{"formula": "double perovskite LuNaCs2Cl6", "xc": "DFT (PBEsol)", "ρ_calc [g/cm³]": 3.800, "average distance from each atom to its closest neighbor [Å]": 2.813, "lattice constant a [Å]": 10.57, "average nearest-neighbor distance at the 6-coordinate Lu site [Å]": 2.560, "measured": "a = 10.655 Å (X-ray powder diffraction)"}